DFT results

| formula | symmetry | system | theory | remark | result | measured |
|---|---|---|---|---|---|---|
| BaAl | Imma | - | GGA-PBEsol | - | electron-phonon coupling parameter 0.536; electron mean free path at room temperature 4.195 nm | - |
| Cu10AgAu | C2/m | - | MACE-MPA-0 (machine-learned potential) | - | compression modulus 127 GPa | - |
| rock-salt CdS | Fm-3m | -0.5% biaxial strain in the (110) plane | LDA | - | energy relative to the unstrained structure 0.422 meV/atom; average in-plane stress (tensile positive) -0.714 GPa | - |
| AgZnAlSe3 | Cm | - | HSE06 | - | density ρ 4.981 g/cm3; average nearest-neighbor distance 2.436 Å; a-axis lattice constant 13.60 Å; b-axis length 4.012 Å; lattice parameter c 5.939 Å; interaxial angle β in the conventional cell 115.9 degrees | - |
| Pb3CdSnS5 | R3m | uniaxial [0001] strain of -1% | RS-DDH | - | calculated E_gap 0.61 eV | - |
| RuGaGe | F-43m | - | r²SCAN | without LO-TO splitting | highest phonon wavenumber at q = 0 (without LO–TO splitting) 182 cm-1 | - |
| HfCuAl | Immm | using the HfCuZn cell parameters | r²SCAN | - | average nearest-neighbor distance 2.583 Å; average nearest-neighbor distance at the 11-coordinate Al site 2.790 Å | - |
| SrCuAs | P6_3/mmc | - | r²SCAN | - | density ρ 5.598 g/cm3; average nearest-neighbor distance 2.722 Å; a-axis lattice constant 4.250 Å; lattice parameter c 8.575 Å; average nearest-neighbor distance at the 3-coordinate Cu site 2.454 Å | a = 4.273 Å (X-ray diffraction) |
| Ti5Pd | Cmmm | - | HSE06 | - | enthalpy of formation -0.16 eV/atom | - |
| In4P3As | P3m1 | - | PET-OMat-S (machine-learned potential) | - | enthalpy of formation -0.22 eV/atom | - |
| ScPdAuSn | F-43m | - | r²SCAN | - | mean atomic volume 18.4 Å3/atom | - |
| Ga3AlAsP3 | Pmm2 | - | PET-MAD-S 1.6 (machine-learned potential) | - | highest Gamma-point phonon wavenumber of the calculated cell 417.5 cm-1 | - |
| In3GaAlSb5 | R3m | +4.5% shear strain between [0001] and [1-100] | GGA-PBEsol | - | energy relative to the unstrained structure 4.074 meV/atom; τ_shear 0.892 GPa | - |
| Ga2AlPN2 | P3m1 | - | PET-OMat-S (machine-learned potential) | without LO-TO splitting | highest phonon wavenumber at q = 0 (without LO–TO splitting) 684 cm-1 | - |
| In2Al5As6Sb | R3m | - | rev-vdW-DF2 | doubtful: it includes the strain energy of another functional's geometry | enthalpy of formation -0.33 eV/atom | - |
| TaV2Pd9 | P-3m1 | - | LAK | - | N(E) within ~0.4 eV of EF 0.760 states/eV per atom; spin polarization P close to the Fermi level 79.42 %; highest spin moment of any atom 2.050 Bohr magnetons | - |
| Co2PtNi2 | C2/m | - | r²SCAN | - | enthalpy of formation -0.07 eV/atom | - |
| RbIO3 | R3m | using the KIO3 cell parameters | GGA-PBEsol | - | highest Gamma-point phonon wavenumber of the calculated cell 758.8 cm-1 | - |
| LaAuSeTe | R-3m | - | r²SCAN | without LO-TO splitting | highest phonon wavenumber at q = 0 (without LO–TO splitting) 171 cm-1 | - |
| hexagonal ZnS | - | - | PET-OMat-S (machine-learned potential) | - | mean atomic volume 20.2 Å3/atom | volume 19.81 Å³/atom (diffraction) |
| Al4NP2As | Pmm2 | - | HSE06 | - | calculated E_gap 1.55 eV | - |
| W3VSi2C6 | P3m1 | at p = 5 GPa | PET-MAD-S 1.6 (machine-learned potential) | without LO-TO splitting | highest phonon wavenumber at q = 0 (without LO–TO splitting) 827 cm-1 | - |
| Li2ZrO3 | Cmmm | - | optB86b-vdW | - | enthalpy of formation -2.95 eV/atom | Li2ZrO3 (C2/c): formation enthalpy -1762.3 kJ/mol (298 K) |
| Sc2O3 | C2/m | - | r²SCAN | - | average distance from the Sc site to its first coordination shell 2.103 Å | - |